First-principles data

formula  space group  system  functional  remark  ω_max(Γ) [cm⁻¹]  experimental value
ordered PbZr0.5Ti0.5O3  Pmm2  -  PBEsol  without LO-TO splitting  714  -
NiFe2  I4/mmm  -  PET-OMat-S (machine-learned potential)  without LO-TO splitting  281  -
ZnO  P4/nmm  -  PBE+D3(BJ)  without LO-TO splitting  563  ZnO (P63mc): highest zone-centre phonon = 552 cm⁻¹ (the silent B1 mode, at 10 K, by inelastic neutron scattering, on a single crystal)
Ti3V3C2N4  C2/m  -  GFN1-xTB (tight binding)  without LO-TO splitting  569  -
MgZnSe2  P3m1  -  PBE  without LO-TO splitting  282  -
GeSi9  Imm2  -  GFN1-xTB (tight binding)  without LO-TO splitting  441  -
CoV2  Fm-3m  -  PET-OMat-S (machine-learned potential)  without LO-TO splitting  217  -
γ-TiH  P4_2/mmc  (001)-plane biaxial strain: -2.4%  WC  without LO-TO splitting  1516  -